First-principles data

## ordered AlP0.2Sb0.8 (I-4, No. 82)
SCAN results
hole mass (harmonic mean over directions): 0.251 m_e

## TiSi4C5 (R3m, No. 160)
GGA-PBEsol results
hole mass (harmonic mean over directions): 0.899 m_e

## Na2InGaTe4 (I-42m, No. 121)
r²SCAN results
hole mass (harmonic mean over directions): 0.957 m_e

## Ag2SbInTe4 (C2, No. 5), on the lattice of Ag2SbGaTe4
GGA-PBEsol results
remark: doubtful
hole mass (harmonic mean over directions): 0.579 m_e

## RuBi4Cl2 (I4/m)
r²SCAN+D3(BJ) results
remark: doubtful
hole mass (harmonic mean over directions): 2.429 m_e

## chalcopyrite MgSiP2 (I-42d), -3% uniaxial strain along [110]
r²SCAN results
hole mass (harmonic mean over directions): 0.392 m_e
energy relative to the unstrained cell: 5.415 meV/atom
uniaxial stress, positive in tension: -2.796 GPa

## Ga2Al4AsSb5 (P3m1, No. 156)
r²SCAN results
hole mass (harmonic mean over directions): 0.150 m_e
shear modulus (Hill average): 34.68 GPa
Young's modulus (Hill average): 86.71 GPa
elastic constant C11: 109.7 GPa
elastic constant C12: 34.39 GPa

## LaFCl2 (R3m, No. 160)
r²SCAN+D3(BJ) results
hole mass (harmonic mean over directions): 1.141 m_e

## KInI3 (R-3, No. 148)
GGA-PBEsol results
hole mass (harmonic mean over directions): 0.747 m_e
shear modulus (Hill average): 4.53 GPa
Young's modulus (Hill average): 12.29 GPa
elastic constant C11: 21.24 GPa
elastic constant C12: 11.03 GPa

## CdSnZn2Te4 (Ama2, No. 40)
GGA-PBEsol results
remark: doubtful: the gap is so narrow that the bands may be inverted
hole mass (harmonic mean over directions): 0.396 m_e

## BaPb2Te3 (P-3m1, No. 164)
r²SCAN results
hole mass (harmonic mean over directions): 0.324 m_e
median energy of the optical transitions: 3.204 eV

## La2SnBr2 (R-3m, No. 166)
r²SCAN+D3(BJ) results
hole mass (harmonic mean over directions): 0.676 m_e

## BaHfAsPO8 (Cm, No. 8), +1.6% biaxial strain in the (100) plane
mBJ results
remark: doubtful
hole mass (harmonic mean over directions): 5.927 m_e

## InGaAl5N7 (R3m, No. 160)
GGA-PBEsol results
hole mass (harmonic mean over directions): 0.740 m_e
shear modulus (Hill average): 99.87 GPa
Young's modulus (Hill average): 254.1 GPa
elastic constant C11: 349.4 GPa
elastic constant C12: 113.5 GPa

## NaScSe2 (P3m1)
r²SCAN results
hole mass (harmonic mean over directions): 0.448 m_e

## Lu2SeO5 (Aem2)
rVV10 results
hole mass (harmonic mean over directions): 1.858 m_e

## CuC4N6 (P4_2/mnm, No. 136), on the lattice of MnC4N6
SCAN+rVV10 results
hole mass (harmonic mean over directions): 2.716 m_e
largest spin moment on one atom: 0.724 μB
lab value: unstrained CuC4N6 (Pnnm): ordered moment = 1.05 μB (powder, for Cu)

## TlAlO2 (Ima2, No. 46)
GGA-PBEsol results
hole mass (harmonic mean over directions): 4.505 m_e

## LiSbSe2 (R-3m, No. 166)
DFT-LDA results
hole mass (harmonic mean over directions): 0.639 m_e
shear modulus (Hill average): 30.40 GPa
Young's modulus (Hill average): 75.63 GPa
elastic constant C11: 98.16 GPa
elastic constant C12: 28.96 GPa

## AlS (P6_3/mmc, No. 194)
rev-vdW-DF2 results
hole mass (harmonic mean over directions): 0.601 m_e

## H3CdSCl3 (Pm)
r²SCAN+D3(BJ) results
remark: doubtful
hole mass (harmonic mean over directions): 0.613 m_e

## CsPo (Pbam, No. 55), +3% biaxial strain in the (001) plane, other dimensions held
optB88-vdW results
hole mass (harmonic mean over directions): 0.643 m_e

## C10H22Cl4Se2Sn (C2/c)
HSE06+D3 results
remark: doubtful
hole mass (harmonic mean over directions): 8.158 m_e

## BaLiBi (P6_3/mmc, No. 194), +3.6% shear strain between [0001] and [1-100]
GLLB-SC results
hole mass (harmonic mean over directions): 0.201 m_e

## CaPb2O5 (C2/c, No. 15)
vdW-DF-cx results
hole mass (harmonic mean over directions): 1.635 m_e

## MgC2 (P4_2/mnm, No. 136), +1.5% biaxial strain in the (110) plane, other dimensions held
GGA-PBEsol results
remark: doubtful
hole mass (harmonic mean over directions): 1.496 m_e

## LiLa2FeO6 (R-3, No. 148), -1% biaxial strain in the (11-20) plane
HSEsol results
remark: not the ground state
hole mass (harmonic mean over directions): 1.379 m_e
largest spin moment on one atom: 2.683 μB

## CH3PbNO (Pnma, No. 62)
rVV10 results
hole mass (harmonic mean over directions): 2.675 m_e
shear modulus (Hill average): 5.78 GPa
Young's modulus (Hill average): 15.17 GPa
Poisson's ratio (Hill average): 0.312

## CoTeCl (P-1, No. 2), on the lattice of CoSeCl
rVV10 results
remark: doubtful
hole mass (harmonic mean over directions): 1.111 m_e

## SrZnO2 (R-3m, No. 166), +2% biaxial strain in the (10-10) plane, other dimensions held
r²SCAN results
hole mass (harmonic mean over directions): 1.453 m_e
energy relative to the unstrained cell: 8.150 meV/atom
mean in-plane stress, positive in tension: 3.513 GPa

## In2ScAlO6 (C2/m, No. 12)
vdW-DF2 results
hole mass (harmonic mean over directions): 1.381 m_e

## SrPbHgO2Cl2 (Cm, No. 8)
r²SCAN results
hole mass (harmonic mean over directions): 2.240 m_e
shear modulus (Hill average): 15.96 GPa
Young's modulus (Hill average): 42.60 GPa
Poisson's ratio (Hill average): 0.334
longitudinal speed of sound in a polycrystal: 3.157 km/s